Simulation summary

| compound | space group | system | method | remark | volume [Å³/atom] | experimental value |
|---|---|---|---|---|---|---|
| Ti3W5 | Im-3m | - | GGA-PBEsol | - | 15.5 | - |
| Au2ScMgSi2 | #187 | - | LDA | - | 16.8 | - |
| Mo3ReV4 | #69 | - | SevenNet-0 (machine-learned potential) | doubtful: it relaxed to a cell whose proportions differ from the given one's by over 8% | 14.6 | - |
| C40 TaSi2 | #181 | - | r²SCAN | - | 14.4 | volume = 14.47 Å³/atom (diffraction) |
| AuTa4 | #87 | - | HSE | - | 17.9 | - |
| ScIrGa | P-6m2 | - | GGA-PBEsol | - | 16.4 | - |
| Ag2CdSnTe4 | I-42m | - | PET-OMAD-S+D3(BJ) (machine-learned potential) | - | 31.7 | - |
| InScAl2Sb4 | I-4 | - | r²SCAN | - | 32.5 | - |
| Pd2Ti | #139 | - | vdW-DF2 | - | 16.8 | - |
| MgPb3SnS5 | R3m | -2.4% uniaxial strain along [0001] | LDA | - | 22.7 | - |
| Ga5P2As2Sb | #160 | P = 6 GPa | PET-OMat-S+D3(BJ) (machine-learned potential) | - | 21.2 | - |
| Pd2LaB2C | #139 | - | WC | - | 13.2 | - |